{"formula": "Co(IO3)4", "sg": "P21", "xc": "r2SCAN+U", "volume [Å³ per atom]": 15}
{"formula": "Cu6ZnSn", "sg": "I41/amd", "xc": "r2SCAN", "volume [Å³ per atom]": 13}
{"formula": "Hf5Nb3", "sg": "Pmmn", "xc": "r2SCAN", "volume [Å³ per atom]": 21}
{"formula": "HfCuSi", "sg": "Pnma", "xc": "r2SCAN", "volume [Å³ per atom]": 15}
{"formula": "LiPtSb", "sg": "P63/mmc", "xc": "r2SCAN", "volume [Å³ per atom]": 18}
{"formula": "UReO6", "sg": "Pc", "xc": "r2SCAN+rVV10", "volume [Å³ per atom]": 16}
{"formula": "ZrNb2O7", "sg": "Cm", "xc": "r2SCAN+rVV10", "volume [Å³ per atom]": 14}
{"formula": "TlIn3S5", "sg": "C2/m", "observed": "volume 23.56 Å³/atom (diffraction)", "xc": "r2SCAN", "volume [Å³ per atom]": 24}
{"formula": "K3CoSn4", "sg": "Pmmn", "xc": "r2SCAN", "volume [Å³ per atom]": 36}
{"formula": "CuGa", "sg": "P4/mmm", "xc": "r2SCAN", "volume [Å³ per atom]": 14}
{"formula": "FePd2ZnP", "sg": "P4/nmm", "xc": "r2SCAN", "volume [Å³ per atom]": 14}
{"formula": "YC3N5", "sg": "P21/m", "xc": "r2SCAN+rVV10", "volume [Å³ per atom]": 14}